| Formula | Symmetry | observed | Functional | Remark | Result |
|---|---|---|---|---|---|
| BaSr2Al2Sb4 | C2/m, no. 12 | - | r2SCAN+rVV10 | - | plasma frequency 0.70 eV; rms Fermi velocity 3.47 ×10⁵ m/s; resistivity times mean free path 365 ×10⁻¹⁶ Ω m²; lowest plasma frequency 0.39 eV; highest plasma frequency 0.86 eV; resistivity times mean free path along best axis 270 ×10⁻¹⁶ Ω m² |
| Ta6MoMn5 | Cmmm | - | r2SCAN | - | mean interband ε2 from 800 to 2500 nm 17 |
| Pt5InAs | P4/mmm, no. 123 | - | r2SCAN | - | volume 16.4 Å³ per atom |
| NiPd12Au6 | R-3 | - | r2SCAN | - | magnetisation 0.14 T; spin polarisation at Fermi level -58 % |
| Rb3GdBr6 | C2, no. 5 | - | r2SCAN+rVV10 | - | magnetisation 0.19 T |
| Y2IrGa2 | C2/m, no. 12 | - | r2SCAN | - | formation energy -0.86 eV per atom |
| Ba2CaAsO6 | Fm-3m | - | r2SCAN | - | formation energy -2.49 eV per atom |
| Y3PtGa3Sn2 | P-62m, no. 189 | - | r2SCAN | - | interband ε2 (0.5 eV) 30; interband ε2 (0.75 eV) 19; interband ε2 (1 eV) 14; interband ε2 (1.25 eV) 18; interband ε2 (1.5 eV) 25; interband ε2 (2 eV) 25 |
| MnTiO3 | C2/m | - | r2SCAN+U | - | calculated least direct gap 2.82 eV |
| YAg6Al6 | Immm, no. 71 | - | r2SCAN | - | colour CIELAB (L*) 84; colour CIELAB (a*) 0.00; colour CIELAB (b*) 2; colour CIELAB (C*) 2 |
| La4SiTe2Se | P2/m | - | HSE06 | - | calculated band gap with spin-orbit coupling 0.00 eV |
| InTiS2 | R-3m, no. 166 | - | r2SCAN | - | width of hyperbolic range 0.34 eV; mean interband ε2 from 800 to 2500 nm 21 |
| Ir2ZnSi | Fm-3m, no. 225 | - | r2SCAN | - | interband ε2 (3 eV) 16; interband ε2 (5 eV) 9.7 |
| Mo2O5 | I-4, no. 82 | - | r2SCAN+U | metallic, and in good metals electrons carry most of the heat | bulk over shear modulus 2.60; longitudinal sound speed 6.76 km/s; transverse sound speed 3.41 km/s; mean sound speed 3.83 km/s; Debye temperature 478 K; minimum lattice thermal conductivity 1.3 W/(m K) |
| MoPt6In | P4/mmm, no. 123 | - | r2SCAN | - | sizes of spin moments (with spin-orbit coupling, Mo) 0.88 μB; net spin moment (with spin-orbit coupling) 1.12 μB per formula unit |
| Na5CaTaP4 | Cc, no. 9 | - | r2SCAN with spin–orbit coupling | - | valence spin splitting 3 meV; conduction spin splitting 0.00 meV; conduction spin splitting coefficient α 0.06 eV Å |
| SrMgB12 | P4/mmm | - | r2SCAN shifted to the HSE06 gap | - | calculated onset above band gap 1.75 eV; onset of direct absorption at 10 per μm 3.30 eV; direct absorption at 589 nm 0.32 per μm; efficiency of an ideal solar cell 0.5 μm thick by direct absorption 4.5 % |
| C12H14MnN4O14 | P-1, no. 2 | volume 9.99 Å³/atom (297 K, diffraction) | r2SCAN+U+rVV10 | - | volume 9.3 Å³ per atom |
| NaGdAs2O7 | C2, no. 5 | - | r2SCAN | - | nearest neighbours (As–O) 1.66 Å; nearest neighbours (Gd–O) 2.25 Å; nearest neighbours (Na–O) 2.37 Å |
| Ca2Ni4AsP3 | P-4m2, no. 115 | - | r2SCAN | - | states at the Fermi level 0.56 per eV per atom |
| Cs3Al2F9 | P6_3/mmc, no. 194 | - | r2SCAN | - | electron density of states mass 0.49 m_e; effective density of conduction states at 300 K 8.6e+18 per cm³; distance to the next conduction band 0.65 eV; hole mass 13 m_e; hole density of states mass 16 m_e; effective density of valence states at 300 K 1.6e+21 per cm³ |
| WRu2P | P4/mmm, no. 123 | - | r2SCAN | - | reflectance (450 nm) 57 %; reflectance (550 nm) 64 %; reflectance (633 nm) 59 %; reflectance (650 nm) 58 % |
| Sc3SiN | Cmcm | - | r2SCAN | - | mean Bader charge (Sc) 1.40 e; mean Bader charge (Si) -2.18 e; mean Bader charge (N) -2.03 e |
| In6AsO12 | R-3, no. 148 | - | r2SCAN | - | mean Bader basin volume (In) 11.7 Å³; mean Bader basin volume (As) 6.0 Å³; mean Bader basin volume (O) 12.6 Å³ |
| Pd4Cu3Ge | I4/mmm | - | r2SCAN | - | formation energy -0.27 eV per atom |
| MnPdSb6 | C2/m, no. 12 | - | r2SCAN+rVV10 | - | electrons per atom (filled shells, Mn 3d) 5.7; band centre from the Fermi level (filled shells, Mn 3d) -3.20 eV; electrons per atom (filled shells, Pd 4d) 9.2; band centre from the Fermi level (filled shells, Pd 4d) -4.13 eV; electrons per atom (filled shells, Sb 5s) 1.7; band centre from the Fermi level (filled shells, Sb 5s) -9.59 eV |
| RbInHfF6 | P-31c | - | r2SCAN | - | field gradient Vzz (Rb) 1.21 ×10²¹ V/m²; field gradient's asymmetry (Rb) 0.00; quadrupole coupling size (Rb) 3.92 MHz; highest NQR line (Rb) 1.96 MHz; field gradient Vzz (In) 3.49 ×10²¹ V/m²; field gradient's asymmetry (In) 0.00 |
| CaZn2Ge2 | C2/m | - | r2SCAN | - | plasma frequency 1.80 eV; rms Fermi velocity 4.69 ×10⁵ m/s; resistivity times mean free path 77.7 ×10⁻¹⁶ Ω m²; lowest plasma frequency 1.63 eV; highest plasma frequency 1.98 eV; resistivity times mean free path along best axis 68.5 ×10⁻¹⁶ Ω m² |
| SrCaSeS | R3m, no. 160 | - | r2SCAN+rVV10 | - | elastic constant (C11) 98.8 GPa; elastic constant (C12) 27.7 GPa; elastic constant (C13) 35.1 GPa; elastic constant (C33) 92.7 GPa; elastic constant (C44) 44.6 GPa; elastic constant (C14) 10.9 GPa |
| YCuSnS3 | Ama2, no. 40 | - | r2SCAN | - | electron mass (along c) 0.45 m_e; electron mass (along b) 1.3 m_e; electron mass (along a) 2.3 m_e |
| Na3PaNp3S8 | R-3m, no. 166 | - | r2SCAN | - | effective density of valence states at 300 K 5.1e+20 per cm³; distance to the next valence band of its spin 0.55 eV; distance to the valence top of the other spin 2.51 eV |
| Cs2PtI2Br4 | I4/mmm, no. 139 | - | HSE06 | - | calculated band gap 1.44 eV |